- CClLa2N3 (Cmmm, orthorhombic): DFT-r2SCAN (remark: without LO-TO splitting) top zone-centre optical mode 2091 1/cm
- C12H24CaCl2N6O7 (C2, monoclinic): r²SCAN+rVV10 (remark: without LO-TO splitting) top zone-centre optical mode 3688 1/cm
- P (P2/m): r²SCAN+rVV10 (remark: without LO-TO splitting) top zone-centre optical mode 474 1/cm; vs observed: P (orthorhombic A17 black phosphorus, Cmce): highest zone-centre phonon = 467 cm⁻¹ (Raman)
- ordered Ga0.5Al0.5Sb (I-42d, tetragonal): r²SCAN+rVV10 (remark: without LO-TO splitting) top zone-centre optical mode 322 1/cm
- KAmSe4 (P4/nbm): r²SCAN+rVV10 (remark: without LO-TO splitting) top zone-centre optical mode 264 1/cm
- Bi3InO7 (C2221, orthorhombic): DFT-r2SCAN (remark: has imaginary modes; without LO-TO splitting) top zone-centre optical mode 632 1/cm
- Mn2O5W (C2/c, monoclinic): r²SCAN+U (remark: has imaginary modes; without LO-TO splitting) top zone-centre optical mode 839 1/cm
- INaO3 (Pnma, orthorhombic): DFT-r2SCAN (remark: without LO-TO splitting) top zone-centre optical mode 798 1/cm